Simulation summary

ecandrewsite (TiZnO3) by B3LYP → computed E_g 5.02 eV; vs measured: band gap 3.1 eV
CoPdNi2N (P4/mmm) by vdW-DF-cx (remark: not the ground state) → computed E_g 0.00 eV
spinel CdIn2O4 (Fd-3m), +2% biaxial strain in the (110) plane by PBEsol+D3(BJ) → computed E_g 0.80 eV
Cd3STe2 (Imm2, no. 44), ε_biax = -3% in the (001) plane by DD-RSH-CAM → computed E_g 1.55 eV
Ag2ZnSiTe4 (I-4) by DFT (LDA) → computed E_g 0.47 eV
CaF2-type CoSi2, ε_biax = -1% in the (001) plane by hybrid DFT (HSE06) → computed E_g 0.00 eV
SnLiIn (F-43m, no. 216) by OFR2 → computed E_g 0.00 eV
GaYLaSi (F-43m, no. 216) by DFT (LDA) → computed E_g 0.00 eV
Hf2Ta3MoC6 (P-3m1) by HISS+SOC → computed E_g 0.00 eV
β-Y2Si2O7, ε_biax = -2% in the (001) plane by HISS → computed E_g 7.69 eV
CaWO4 (I41/a), at 3 GPa by r2SCANh → computed E_g 5.39 eV
BiGa3Se4Te2 (Cm, no. 8), lattice parameters set to BiSb3Se4Te2 values by r2SCAN0 → computed E_g 1.19 eV
N2H8AtCl (F-43m, no. 216), under 3 GPa by r2SCAN+D3(BJ) → computed E_g 4.57 eV
Ti3TaC4 (Cmmm, no. 65) by hybrid DFT (HSE06) → computed E_g 0.00 eV
MoNb2Hf (P4/mmm, no. 123), sheared by +3% between the [001] and [100] axes by hybrid DFT (HSE06) → computed E_g 0.00 eV
WP2 (C2/m) by DFT-PBEsol → computed E_g 0.00 eV; vs measured: WP2 (Cmc21): band gap 0 eV (a metal, no gap)
3R-MoS2 (R3m, no. 160), uniaxial strain ∥ [11-20]: -1.5% by HSE06+D3(BJ) → computed E_g 1.50 eV
IrAsTe (P213, no. 198) by evGW0@r2SCAN → computed E_g 1.18 eV
TaTlBa2O6 (Fm-3m, no. 225), uniaxial strain ∥ [001]: -1.6% by DFT (r2SCAN) → computed E_g 2.94 eV
AlCuAu4 (Cmmm, no. 65) by hybrid DFT (HSE06) → computed E_g 0.00 eV
Rb2VCl3F (Immm) by PBEsol+DMFT (remark: not the ground state) → computed E_g 3.34 eV
cubic BAs (F-43m, no. 216), uniaxial strain ∥ [001]: +1% by TASK → computed E_g 1.50 eV; vs measured: unstrained BAs (cubic (zinc blende), F-43m): band gap 1.82 eV (single crystal, 300 K, UV-visible absorption)
CoMnRhTi3 (I4/mmm, no. 139) by hybrid DFT (HSE06) → computed E_g 0.00 eV
Sb2Ga2PAs3 (Pmm2, no. 25) by hybrid DFT (HSE06) → computed E_g 0.00 eV
CoSrO6Br (P312, no. 149), uniaxial strain ∥ [0001]: +1% by hybrid DFT (HSE06) → computed E_g 2.85 eV
MgSiN2 (P3m1, no. 156) by hybrid DFT (HSE06) → computed E_g 2.97 eV; vs measured: MgSiN2 (wurtzite-type superstructure, orthorhombic, Pna21): band gap 5.6 eV (powder, X-ray absorption and emission spectroscopy)
HgSnSe2 (P63mc, no. 186) by hybrid DFT (HSE06) → computed E_g 0.61 eV
CaLa2Ga (P4mm) by hybrid DFT (HSE06) → computed E_g 0.00 eV
Ag4S3O3 (P1, no. 1), ε_biax = +1% in the (100) plane by GW (G₀W₀@HSE06) (remark: doubtful) → computed E_g 0.92 eV
KBa2SbO5 (Immm) by DFT-PBEsol → computed E_g 2.67 eV
Sb4Se4BrCl3 (P3m1, no. 156), uniaxial strain ∥ [1-100]: -2.4% by r2SCAN0 → computed E_g 2.26 eV
Ga5PAsSb3 (Imm2, no. 44), under 1 GPa by DFT-PBEsol → computed E_g 0.17 eV